Compound & Space group & Case & Functional & Remark & Result & experimental value \\
\hline
monoclinic ordered BiSbSe$_{1.5}$Te$_{1.5}$ & Cm, No. 8 & under an applied pressure of 4.5 GPa & PET-MAD-S 1.6+D3(BJ) (machine-learned potential) & - & volume 28.0 Å³/atom & - \\
ordered Sn$_{0.5}$Ge$_{0.5}$Sb$_2$Te$_4$ & - & atomically thin sheet, uniaxially strained by +2% along a shortest lattice vector & GGA-PBEsol & - & m$_h$* (harmonic average over directions) 0.370 m_e; ΔE vs. the undeformed cell 2.198 meV/atom; in-plane uniaxial stress (+ tensile, − compressive) 1.583 N/m & - \\
trigonal Hf$_5$NbN$_6$ & P$\bar{3}$m1, No. 164 & under biaxial strain of +0.5% in the (0001) plane & r²SCAN & - & volume 11.4 Å³/atom & - \\
orthorhombic iron digermanide & Fmmm, No. 69 & under biaxial strain of -1% in the (001) plane & GGA-PBEsol & - & DOS within ~0.4 eV of E$_F$ 0.496 states/eV per atom; maximum spin magnetic moment on a single atom 1.211 Bohr magnetons; ΔE vs. the undeformed cell 3.040 meV/atom; ⟨σ$_∥$⟩ (tension positive) -3.335 GPa & unstrained FeGe2 (tetragonal Al2Cu type, I4/mcm): ordered moment 1.2 μB (for Fe) \\
monoclinic MnHg$_2$VF$_{10}$ & P2$_1$/c, No. 14 & - & PBE+U & - & a 8.010 Å; cell parameter along the b axis 6.614 Å; lattice parameter c 9.148 Å; lattice angle β of the conventional cell 116.2 ° & - \\
hexagonal tungsten phosphide & P$\bar{6}$m2, No. 187 & under biaxial strain of +3% in the (0001) plane & WC & - & volume 14.9 Å³/atom & unstrained WP (Pnma): volume 14.39 Å³/atom (diffraction) \\
monoclinic Mn$_6$O$_7$F$_5$ & Cm, No. 8 & - & PBE+U & - & a 9.380 Å; cell parameter along the b axis 6.262 Å; lattice parameter c 8.029 Å; lattice angle β of the conventional cell 117.8 ° & - \\
rhombohedral Al$_3$NO$_3$ & R$\bar{3}$m, No. 166 & - & GGA-PBEsol & - & electron band mass 0.36 m_e & - \\
tetragonal HfSn$_3$O$_8$ & P$\bar{4}$m2, No. 115 & - & MACE-MPA-0 (machine-learned potential) & - & volume 11.6 Å³/atom & - \\
rock-salt indium nitride & - & - & LDA & - & Voigt–Reuss–Hill shear modulus 110.0 GPa; Young's modulus (Voigt–Reuss–Hill average) 276.4 GPa; second-order elastic constant C$_{11}$ 307.0 GPa; second-order elastic constant C$_{12}$ 131.1 GPa; second-order elastic constant C$_{44}$ 127.6 GPa; Hill-averaged Poisson ratio 0.257 & - \\
delta-titanium nitride & - & under uniaxial strain of -0.75% in the [110] direction & GFN1-xTB (tight binding) & - & volume 9.1 Å³/atom & unstrained TiN (Fm-3m): volume 9.49 Å³/atom (diffraction) \\
orthorhombic ordered HfSn$_{0.5}$Ge$_{0.5}$O$_4$ & Immm, No. 71 & under biaxial strain of -2.4% in the (001) plane & r2SCAN+rVV10 & - & volume 11.0 Å³/atom & - \\
germanium-I & - & - & AM05 & - & volume 22.9 Å³/atom & volume 22.63 Å³/atom (298 K, diffraction) \\
rhombohedral ordered MgSn$_{0.5}$Ge$_{0.5}$O$_3$ & R3, No. 146 & - & LDA & - & electron band mass 0.33 m_e & - \\
hexagonal ZrCo$_6$Ge$_3$Si$_3$ & P$\bar{6}$m2, No. 187 & - & r²SCAN & - & volume 12.4 Å³/atom & - \\
trigonal MnFe$_2$ & P$\bar{3}$m1, No. 164 & under biaxial strain of +1.5% in the (10$\bar{1}$0) plane & GGA-PBE & - & magnetic moment 1.73 μ_B/atom & - \\
hexagonal tungsten trisulfide & P6/mmm, No. 191 & - & SevenNet-0 (machine-learned potential) & - & formation energy from the elements -0.01 eV atom⁻¹ & - \\
GeSb$_2$Se$_4$ & - & atomically thin sheet & rev-vdW-DF2 & doubtful: the gap is so narrow that the bands may be crossed or inverted & theoretical band gap E$_g$ 0.07 eV & - \\
orthorhombic Ga$_2$BP$_3$ & Imm2, No. 44 & - & GGA-PBEsol & - & maximum first-shell bond length around gallium 2.349 Å & - \\
L21 NbRu$_2$Al & - & - & r²SCAN & - & DOS within ~0.2 eV of E$_F$ 0.043 states/eV per atom & - \\
tetragonal ordered Hf$_{0.5}$Zr$_{0.5}$O$_2$ & I4$_1$/a, No. 88 & - & GGA-PBEsol & - & theoretical band gap E$_g$ 4.23 eV & - \\
germanium selenide & - & atomically thin sheet, under an in-plane biaxial strain of +1.5% & GGA-PBE & - & avg. NN distance r$_{NN}$ 2.536 Å; separation of the outermost nuclei along the surface normal 2.561 Å; smallest first-neighbour distance of selenium 2.536 Å; maximum first-shell bond length around selenium 2.674 Å & - \\
cubic Nb$_6$BiSb & Pm$\bar{3}$, No. 200 & - & GGA-PBEsol & - & DOS within ~0.2 eV of E$_F$ 0.510 states/eV per atom; Voigt–Reuss–Hill shear modulus 82.15 GPa; Young's modulus (Voigt–Reuss–Hill average) 214.1 GPa; second-order elastic constant C$_{11}$ 325.8 GPa; second-order elastic constant C$_{12}$ 109.4 GPa; second-order elastic constant C$_{44}$ 68.24 GPa & - \\
monoclinic ordered Mg$_{0.75}$Zn$_{0.25}$O & P2/m, No. 10 & - & GGA-PBE & - & a 5.232 Å; cell parameter along the b axis 3.024 Å; lattice parameter c 10.02 Å; calculated density 4.302 g cm⁻³; avg. NN distance r$_{NN}$ 2.126 Å; lattice angle β of the conventional cell 100.1 ° & - \\
orthorhombic FeTeSe & Pmn2$_1$, No. 31 & under uniaxial strain of -0.75% in the [010] direction & GGA-PBEsol & - & a 3.712 Å; cell parameter along the b axis 4.907 Å; lattice parameter c 5.945 Å; calculated density 8.049 g cm⁻³; avg. NN distance r$_{NN}$ 2.407 Å; smallest first-neighbour distance of iron 2.376 Å & - \\
hexagonal ordered YIn$_{0.5}$Ga$_{0.5}$O$_3$ & P$\bar{6}$m2, No. 187 & at the lattice parameters of Sc$_2$InGaO$_6$ & r²SCAN & doubtful & m$_h$* (harmonic average over directions) 1.309 m_e & - \\
tetragonal TiWCr$_2$C$_2$ & P4mm, No. 99 & under uniaxial strain of -0.75% in the [110] direction & GGA-PBEsol & - & average lateral strain 0.142 % & - \\
orthorhombic Fe$_3$Pt$_2$Ni$_7$ & Pmmm, No. 47 & - & GGA-PBE & - & DOS within ~0.4 eV of E$_F$ 0.924 states/eV per atom; spin polarization P close to the Fermi level -55.97 %; maximum spin magnetic moment on a single atom 3.024 Bohr magnetons & - \\
Ga7AlP8 & P3m1 & - & GFN1-xTB (tight binding) & - & volume 22.4 Å³/atom & - \\
monoclinic NbPtTe$_4$ & P2/m, No. 10 & - & PBE+D3(BJ) & - & calculated density 8.598 g cm⁻³; avg. NN distance r$_{NN}$ 2.733 Å; a 5.763 Å; cell parameter along the b axis 3.818 Å; lattice parameter c 7.010 Å; lattice angle β of the conventional cell 91.41 ° & - \\
CoCl2 & P-3m1 & - & vdW-DF-cx & without LO-TO splitting & highest-frequency Γ mode without LO–TO splitting 268 cm⁻¹ & - \\
monoclinic InSc$_3$O$_6$ & Cm, No. 8 & - & GGA-PBEsol & - & m$_h$* (harmonic average over directions) 2.598 m_e & - \\